First-principles data

At the PBE+D3(BJ) level, a neutral Sb vacancy in rock-salt LaSb in Fm-3m (32-atom cell, Sb-rich) (remark: doubtful: it includes the strain energy of another functional's geometry) shows a ΔEf of 3.39 eV.

According to r²SCAN, a neutral Sn-on-Zr antisite in A15 Zr3Sn in Pm-3n (32-atom cell) has a mean radial shift ⟨Δr⟩ of the defect's first neighbours (negative if inward) of 0.023 Å and a maximum change in position of a host atom of 0.119 Å.

At the SevenNet-0 (machine-learned potential) level, Cd incorporated on the Al sublattice (Cd(Al)) (next to 9 Al and 2 Ru) in Al12CuRu in Amm2 (site fraction 1/48) shows a ΔE_sub of 0.46 eV.

At the LDA level, natisite-type TiLi2GeO5 (remark: doubtful: it includes the strain energy of another functional's geometry) shows a heat of formation of -2.63 eV per atom.

At the PBE level, the (11-20) surface plane of NbSiC2 in R3m (6.4 Å slab) shows an electron affinity (EA) of 4.04 eV.

According to PBEsol, Zn incorporated on the Al sublattice (Zn(Al)) (site 1 of 3) in Al3GaO6 in R3 (site fraction 1/12) has a unit cell dimension a of 4.853 Å, a c lattice constant of 13.16 Å, a doped-site bond distance d_avg, averaged over the 6 nearest neighbours of 2.044 Å and a change in cell volume per atom of 1.189 %.

At the PBEsol level, the (001) surface plane of B20 MnGe (9.4 Å slab) shows a DOS spin polarization near EF of 8.92 % and a largest local magnetic moment (spin contribution) of 2.820 μ_B.

According to HSE06@PBE, wurtzite MgTe has a calculated energy gap of 3.28 eV. In the lab, it shows a band gap of 3.49 eV (β, wurtzite, direct).

At the GFN1-xTB (tight binding) level, the neutral B interstitial (B(i)) in simple cubic Ge in Pm-3m (32-atom host supercell) shows a D(E) averaged from about 0.4 eV below to about 0.4 eV above EF of 0.440 states/eV per atom.

According to HSE06, the (100) surface plane of HgGeSe2 in Pmn21 (7.8 Å slab) has a VBM depth below vacuum of 5.98 eV.

According to PBEsol, AgLaOS in P4/nmm has a unit cell dimension a of 4.034 Å, a c lattice constant of 8.856 Å, a crystallographic density Dx of 6.795 g cm⁻³, an average distance from each atom to its closest neighbor of 2.500 Å and a minimum nearest-neighbour distance of 2.362 Å. In the lab, it shows a = 4.05, c = 9.039 Å (single crystal, single-crystal X-ray diffraction) and a density of 6.3 g/cm³ (directly measured, not from X-ray cell, measured density).

According to LDA, Al4AsN3 in Pm-3m has a cell volume per atom of 10.7 A^3/atom.

At the PBEsol level, the (11-20) surface plane of WZrC2 in P-6m2 (6.2 Å slab) shows a work function φ of 3.79 eV.

According to r²SCAN, the (110) surface of MnFePtNi in P4mm (5.7 Å film) has a D(E) averaged from about 0.2 eV below to about 0.2 eV above EF of 0.615 states/eV per atom, a DOS spin polarization near EF of -39.37 % and a largest local magnetic moment (spin contribution) of 4.106 μ_B.

At the r²SCAN level, a (010) film of Sn2GeSi (about 8 Å thick (on the ordered crystal's own axes), with Pb for the outermost Ge) shows a calculated energy gap of 0.00 eV.

According to PBEsol, ZnK4AsP in R3m has an effective mass of electrons of 0.24 m0.

At the PBEsol level, the neutral O interstitial (O(i)) in NbHfC2 in R-3m (28-atom host supercell) shows a D(E) averaged from about 0.4 eV below to about 0.4 eV above EF of 0.255 states/eV per atom.

According to r²SCAN, the (11-20) surface plane of Si3GeSn2 in P3m1 (H-terminated 8.2 Å slab) has a z_max − z_min of the non-H nuclei in the slab of 6.901 Å and a minimum interatomic distance excluding H atoms of 2.358 Å.

At the PBE level, a neutral Nb antisite on the Cr site (Nb(Cr)) in C15 Cr2Nb (chromium-rich, 24 atoms/cell) shows a ΔEf of 0.61 eV.

According to PBE, Ga incorporated on the Si sublattice (Ga(Si)) (site 1 of 2) in LaSr3Si8 in R32 (site fraction 1/16) has a D(E) averaged from about 0.4 eV below to about 0.4 eV above EF of 0.309 states/eV per atom.

According to PBE, a neutral O interstitial in hcp Al in P63/mmc (36-atom cell) has a D(E) averaged from about 0.4 eV below to about 0.4 eV above EF of 0.400 states/eV per atom.

At the BLYP level, the (110) surface plane of zinc-blende GaN (9.6 Å slab) shows an electron affinity (EA) of 4.21 eV. Measurements on GaN (P63mc) find an electron affinity of 4.1 eV.

According to PBE+D3(BJ), a neutral Te self-interstitial (Te(i)) in MoWTe4 in P-6m2 (24-atom host supercell) has a maximum change in position of a host atom of 0.411 Å.

According to PBE, a neutral missing C atom (v(C)) (site 2 of 2) in Ta6C2N in P312 (27-atom host supercell) has a mean radial shift ⟨Δr⟩ of the defect's first neighbours (negative if inward) of 0.010 Å and a maximum change in position of a host atom of 0.034 Å.

At the PBEsol level, a neutral In antisite on the Ag site (In(Ag)) in InAgSe2 in P4/nmm (32-atom host supercell) shows a mean radial shift ⟨Δr⟩ of the defect's first neighbours (negative if inward) of -0.011 Å and a maximum change in position of a host atom of 0.140 Å.

According to MACE-MPA-0 (machine-learned potential), a sheet of NbWS2TeSe has a heat of formation of -0.71 eV per atom.

At the SevenNet-l3i5 (machine-learned potential) level, a neutral missing Ga atom (v(Ga)) (site 1 of 2) in Ga3InAs2Sb2 in Amm2 (32-atom supercell, referenced to the pure elements) shows a ΔEf of 1.34 eV.

According to PET-OMat-S (machine-learned potential), a two-dimensional (2D) nanosheet of FeI2 in P-3m1 (1L) (remark: not the ground state; doubtful: it includes the strain energy of another functional's geometry) has a heat of formation of -0.22 eV per atom.

According to PBE, ZnCdPb2SnSe5 in Cm has a hole effective mass (harmonic mean over directions) of 0.322 m0.

According to r²SCAN, Cu2O in Pn-3m has a heat of formation of -0.49 eV per atom. As measured, it has a formation enthalpy of -169 kJ/mol, or -0.584 eV/atom (298 K).

According to PBE, NiVSi in F-43m has a C12 of 132.8 GPa, a C44 of 86.18 GPa and a largest local magnetic moment (spin contribution) of 0.744 μ_B.

At the AM05 level, a neutral Li antisite on the Nb site (Li(Nb)) (site 1 of 2) in Nb2LiNaO6 in R3 (40-atom host supercell) shows a M_tot per cell of 3.998 μ_B and a largest local magnetic moment (spin contribution) of 0.650 μ_B.